{"formula": "Al2Ga2Sb3P", "sg": "Cmm2", "xc": "optB88-vdW", "longitudinal wave speed c_L in a polycrystal [km s⁻¹]": 4.636, "shear sound speed (polycrystalline) [km s⁻¹]": 2.701, "Θ_D (elastic) [K]": 294.7}
{"formula": "cubic Ti2CuRu", "sg": "Fm-3m, #225", "xc": "PET-OMAD-S (machine-learned potential)", "longitudinal wave speed c_L in a polycrystal [km s⁻¹]": 5.124, "shear sound speed (polycrystalline) [km s⁻¹]": 1.893, "Θ_D (elastic) [K]": 264.9}
{"formula": "orthorhombic AlGaB2Sb4", "sg": "Pmm2, #25", "xc": "DFT-PBEsol", "longitudinal wave speed c_L in a polycrystal [km s⁻¹]": 4.857, "shear sound speed (polycrystalline) [km s⁻¹]": 2.807, "Θ_D (elastic) [K]": 326.3}
{"formula": "cubic TiSe2", "sg": "Fd-3m, #227", "xc": "DFT-PBEsol", "longitudinal wave speed c_L in a polycrystal [km s⁻¹]": 3.887, "shear sound speed (polycrystalline) [km s⁻¹]": 2.140, "Θ_D (elastic) [K]": 256.9, "measured": "TiSe2 (hexagonal layered, charge density wave state, P-3m1): Debye temperature 209 K (ceramic, calorimetric, low-temperature heat capacity fit)"}
{"formula": "tetragonal Bi4PbSnCd2", "sg": "I-4, #82", "xc": "DFT (LDA)", "longitudinal wave speed c_L in a polycrystal [km s⁻¹]": 2.692, "shear sound speed (polycrystalline) [km s⁻¹]": 1.296, "Θ_D (elastic) [K]": 130.7}
{"formula": "monoclinic Al4GaBAs6", "sg": "Cm, #8", "xc": "DFT-PBEsol", "longitudinal wave speed c_L in a polycrystal [km s⁻¹]": 5.676, "shear sound speed (polycrystalline) [km s⁻¹]": 3.217, "Θ_D (elastic) [K]": 385.3}
{"formula": "orthorhombic Pt3La2Si", "sg": "Pmm2, #25", "xc": "DFT-PBEsol", "longitudinal wave speed c_L in a polycrystal [km s⁻¹]": 3.615, "shear sound speed (polycrystalline) [km s⁻¹]": 1.522, "Θ_D (elastic) [K]": 183.9}
{"formula": "orthorhombic PtRhLu", "sg": "Imma, #74", "xc": "DFT-PBEsol", "longitudinal wave speed c_L in a polycrystal [km s⁻¹]": 4.394, "shear sound speed (polycrystalline) [km s⁻¹]": 2.274, "Θ_D (elastic) [K]": 293.4}
{"formula": "monoclinic AuAgRh4La4", "sg": "C2/m, #12", "xc": "DFT-r2SCAN", "longitudinal wave speed c_L in a polycrystal [km s⁻¹]": 3.413, "shear sound speed (polycrystalline) [km s⁻¹]": 1.357, "Θ_D (elastic) [K]": 160.0}
{"formula": "Y2Mn2CoRuGe4", "sg": "C222", "xc": "DFT-PBEsol", "longitudinal wave speed c_L in a polycrystal [km s⁻¹]": 5.399, "shear sound speed (polycrystalline) [km s⁻¹]": 2.939, "Θ_D (elastic) [K]": 384.9}
{"formula": "cubic NbTaSc6O2", "sg": "Fm-3m, #225", "xc": "DFT-PBEsol", "longitudinal wave speed c_L in a polycrystal [km s⁻¹]": 5.771, "shear sound speed (polycrystalline) [km s⁻¹]": 3.148, "Θ_D (elastic) [K]": 408.8}
{"formula": "orthorhombic Ti7ZrN4", "sg": "Imm2, #44", "xc": "DFT-PBEsol", "longitudinal wave speed c_L in a polycrystal [km s⁻¹]": 8.358, "shear sound speed (polycrystalline) [km s⁻¹]": 4.747, "Θ_D (elastic) [K]": 676.9}
{"formula": "monoclinic In2Al2PAsSb2", "sg": "Cm, #8", "xc": "MACE-MPA-0 (machine-learned potential)", "longitudinal wave speed c_L in a polycrystal [km s⁻¹]": 4.247, "shear sound speed (polycrystalline) [km s⁻¹]": 2.237, "Θ_D (elastic) [K]": 243.8}
{"formula": "cubic In2Sc6O", "sg": "Fm-3m, #225", "xc": "PET-OMAD-S (machine-learned potential)", "longitudinal wave speed c_L in a polycrystal [km s⁻¹]": 5.341, "shear sound speed (polycrystalline) [km s⁻¹]": 3.086, "Θ_D (elastic) [K]": 379.3}
{"formula": "monoclinic Al4In2N5As", "sg": "Cm, #8", "xc": "DFT-PBEsol", "longitudinal wave speed c_L in a polycrystal [km s⁻¹]": 6.760, "shear sound speed (polycrystalline) [km s⁻¹]": 3.528, "Θ_D (elastic) [K]": 492.1}
{"formula": "monoclinic Ir7NiTa4", "sg": "C2/m, #12", "xc": "DFT-PBEsol", "longitudinal wave speed c_L in a polycrystal [km s⁻¹]": 5.065, "shear sound speed (polycrystalline) [km s⁻¹]": 2.690, "Θ_D (elastic) [K]": 364.6}